DFT results

V7Pt (space group Pm-3, no. 200) was studied in phonons alone in r2SCAN, at 300 K, where its 300 K mean free path of conduction electrons equals 1.9 nm.

Within HSE06, RbAuTe (space group Pmma, no. 51) is found to have a computed bandgap energy of 1.60 eV.

Within r2SCAN, Lu2RhIr (space group Amm2, no. 38) is found to have a volume of 19.8 Å³ per atom.

Within PBEsol, quasi-harmonic to first order, BaTaNbO6 (space group Pmc21) is found to have an orientationally averaged linear TEC α at T = 300 K (GGA-PBEsol) of 7.5 ppm/°C, a PBEsol mean coefficient of linear thermal expansion (CLTE) between 300 and 1000 K of 8.5 ppm/°C, a PBEsol Grüneisen parameter γ at 300 K of 1.09 and a PBEsol thermal pressure coefficient at 300 K of 2.58 MPa/K.

Within r2SCAN with spin-orbit coupling, K2AgBi (space group Cmcm, no. 63) is found to have a r2SCAN+SOC band gap of 1.06 eV and a topologically nontrivial band gap (r2SCAN) of 0.00 eV.

Within Boltzmann equation in r2SCAN, CsSbO2 (space group C2/c) (temperature: 300) is found to have an isotropic average of the lattice thermal conductivity at 300 K at the r2SCAN level of 1.38 W m-1 K-1.

ErScWO6 (space group P312, no. 149) was studied in PET-OMat, where its MLIP-predicted thermal pressure coefficient αK_T at 300 K equals 2.46 MPa/K.

When NH4Br (P-43m) is measured, the volume is 10.67 Å³/atom (diffraction). Within r2SCAN+rVV10, δ-NH4Br is found to have a volume of 10.6 Å³ per atom.

Within PBEsol, LiCoGa2 (space group Fm-3m, no. 225) is found to have a logarithmic average phonon frequency ω_log of 16.2 meV, a London magnetic penetration depth of the defect-free crystal of 37 nm, a superconducting coherence length in the clean limit of 2088 nm and a product λ⟨ω²⟩ of EPC constant and mean square phonon frequency of 159 meV².

Within r2SCAN, LaY2In (space group P4/mmm) is found to have a volumetric mass density of 5.88 g/cm^3, an E_coh per atom of 3.98 eV/atom and a D(EF) of 0.669 per eV per atom.

Within r2SCAN, Na2ZnGeO4 (space group Pc, no. 7) is found to have an optical permittivity ε_opt of 2.88, a frequency of the lowest-lying optic mode at the zone centre of 99 cm⁻¹, a highest zone-centre phonon wavenumber with the longitudinal-optical (LO) correction of 796 cm⁻¹, a frequency of the softest polar mode of 207 cm⁻¹ and a birefringence in the static limit of 0.26.

LiCu2Ge (space group Fm-3m, no. 225) was studied in r2SCAN, where its r2SCAN resistivity of a square wire of width 8 nm at 300 K equals 19.3 micro-ohm cm.